Computed values

Ga3Al4P7 (space group R3m) by GGA-PBEsol => length of lattice vector a 3.861 angstrom, c-axis length 66.12 angstrom
Ba3Cd2Sb4 (space group C2/m), (010) surface plane, 9.9 Å film by TPSS (remark: doubtful: it includes the strain energy of another functional's geometry) => γ_surf 0.55 J/m^2
K4HgP2 (space group R-3m), (11-20) surface plane, 8.4 Å film by GGA-PBE => ionisation energy 2.77 eV
beryllium chloride (space group P-3m1), sheet, 1 layer by optB88-vdW => E_vac − E_CBM 1.92 eV
MoSeTe (space group P-3m1), sheet, 2 layers by PBE+D3(BJ) => harmonic average of the effective mass of holes over crystal directions 0.751 m0
BiSbTe3 (space group R3m), sheet, 1 layer by HSE => calculated VBM–CBM gap 1.16 eV
LiC (space group Immm), (010) surface plane, 21.7 Å film by GGA-PBEsol => γ_surf 0.93 J/m^2
KAuCl4 (space group P21/c), Pt substituting for Au (site 2 of 2), 1 in 4 by LAK (remark: doubtful: it includes the strain energy of another functional's geometry) => substitution energy E_sub -0.06 eV
α-titanium (space group P6_3/mmc), (0001) surface plane, 9.2 Å film by GGA-PBEsol => γ_surf 2.15 J/m^2 [measured: Ti (P63/mmc): mean surface energy 1.7 J/m²]
ordered Al0.5Ga0.5H3 (space group Imma) by LDA (VWN) (remark: doubtful: it includes the strain energy of another functional's geometry) => alloy formation enthalpy from the Fd-3m parent compounds AlH3 and GaH3 13.41 meV atom⁻¹
Zr4WC5 (space group R-3m), neutral antisite W on the Zr sublattice (site 1 of 2), 30-atom cell by GGA-PBEsol => mean radial shift ⟨Δr⟩ of the defect's first neighbours (negative if inward) -0.090 angstrom, maximum host-atom displacement 0.140 angstrom
WAl12 (space group Im-3) by GGA-PBEsol => density of electronic states g(E) within roughly 0.4 eV on either side of the Fermi level 0.331 states/eV per atom
ordered Cd0.5Zn0.5S0.5Se0.5 (space group P3m1), (11-20) surface plane, 6.2 Å film by GGA-PBE => calculated lowest direct bandgap 2.032 eV [measured: Cd0.5Zn0.5S0.5Se0.5 (wurtzite, P63mc): band gap 2.43 eV (film, 300 K, optical transmission)]
Ta2W2Mo (space group I4mm), Nb incorporated on the Ta sublattice (next to 4 Mo, 5 Ta and 5 W), under +3% of biaxial strain in the (001) plane, 25% Nb by PW91 => density of electronic states g(E) within roughly 0.4 eV on either side of the Fermi level 0.590 states/eV per atom
Pb2MgSeTe2 (space group I4mm), (110) surface plane, 6.3 Å film by GGA-PBEsol => E_vac − E_CBM 4.04 eV
ordered Ga0.5Al0.5Sb (space group R3m), (11-20) surface plane, 6.5 Å film by GGA-PBEsol => γ_surf 0.62 J/m^2
CuAu-type NiPt, (110) surface plane, 9.5 Å film by r²SCAN => density of electronic states g(E) within roughly 0.2 eV on either side of the Fermi level 1.063 states/eV per atom, near-E_F spin polarization -64.80 %, maximum atom-resolved spin moment 0.985 μ_B
lithium bismuthate (space group R-3) by SevenNet-l3i5 (machine-learned potential) => atomic volume 13.1 Å³/atom
lanthanum niobate (space group I4_1/a), (001) surface plane, 8.6 Å film by PET-OMAD-S+D3(BJ) (machine-learned potential) => γ_surf 0.71 J/m^2
Pt3Zn3Al2 (space group Pm), neutral Zn vacancy (next to 3 Al, 6 Pt and 4 Zn), 32-atom cell, from the pure elements by GGA-PBEsol => ΔE_f 1.03 eV
lead selenide (space group Cmcm), sheet, 1 layer by rev-vdW-DF2 => average electron effective mass 0.12 m0
Zr2Ti3N5 (space group R-3m) by GGA-PBEsol => density of electronic states g(E) within roughly 0.4 eV on either side of the Fermi level 0.381 states/eV per atom
CrFeCoSi (space group F-43m), (110) surface, 4.0 Å film by GGA-PBE => E_vac − E_F 4.60 eV
WVO4 (space group Cmmm), (010) surface, 13.7 Å film by PET-OMat-S (machine-learned potential) => γ_surf 0.83 J/m^2
ordered Sn0.2Ge0.8Te (space group Cm), Bi incorporated on the Te sublattice (site 3 of 3), 20% Bi by mBJ => calculated HOMO-LUMO energy gap ΔE_HL 0.000 eV
Hf2W3Ti3Si8 (space group Pmm2) by GGA-PBE => calculated density 8.471 g cm⁻³, mean distance to the closest neighbouring atom 2.623 angstrom, length of lattice vector a 3.131 angstrom, b 8.065 angstrom, c-axis length 9.911 angstrom, Hf–neighbour distance averaged over the 12 closest atoms 2.904 angstrom
chalcopyrite magnesium silicon nitride, (110) surface plane, 6.5 Å film by HSE06@PBE => calculated lowest direct bandgap 3.891 eV [measured: MgSiN2 (Pna21): smallest direct gap 6.35 eV (film, optical transmittance)]
InZrCN, (110) film, about 9 Å thick (on the ordered crystal's own axes) by GGA-PBEsol => density of electronic states g(E) within roughly 0.2 eV on either side of the Fermi level 0.210 states/eV per atom
GeTiO3 (space group R-3), sheet, 1 layer by LDA => E_vac − E_CBM 3.99 eV
ordered Zr0.5Ti0.5O2 (space group C2/m), (110) surface plane, 10.9 Å film by PW91 => ionisation energy 7.04 eV
chalcopyrite CuInS2 (space group I-42d), (110) surface, 5.8 Å film by r²SCAN => ionisation energy 5.33 eV [measured: CuInS2 (I-42d): ionisation energy 5.05 eV]
PdNi5 (space group P2/m) by GGA-PBEsol (remark: without LO-TO splitting) => highest phonon wavenumber at q = 0 (without LO–TO splitting) 307 cm-1